{"formula": "CuAu-I ordered In0.5Ga0.5As", "xc": "PBE+D3(BJ)", "volume [Å³/atom]": 26}
{"formula": "rock salt CaO", "xc": "DFT (PBE)", "volume [Å³/atom]": 14, "lab value": "volume 13.92 Å³/atom (298 K, diffraction)"}
{"formula": "B4 MgO", "xc": "RPBE", "volume [Å³/atom]": 12, "lab value": "MgO (Fm-3m): volume 9.31 Å³/atom (296 K, diffraction)"}
{"formula": "HgTe", "sg": "F-43m", "case": "at 6 GPa", "xc": "DFT-LDA", "volume [Å³/atom]": 30, "lab value": "HgTe (F-43m) at ambient pressure: volume 33.70 Å³/atom (diffraction)"}
{"formula": "cubic CsK2Sb", "case": "pressure: 6 GPa", "xc": "DFT (PBEsol)", "volume [Å³/atom]": 31}
{"formula": "Ca2ZnN2", "sg": "I4/mmm", "xc": "PBEsol+D3", "volume [Å³/atom]": 15, "lab value": "volume 16.26 Å³/atom (diffraction)"}
{"formula": "B2AsSb", "sg": "P-4m2", "xc": "PBE+D4", "volume [Å³/atom]": 16}
{"formula": "ordered Cd0.5Hg0.5Te", "sg": "P-4m2", "xc": "DFT-LDA", "volume [Å³/atom]": 33}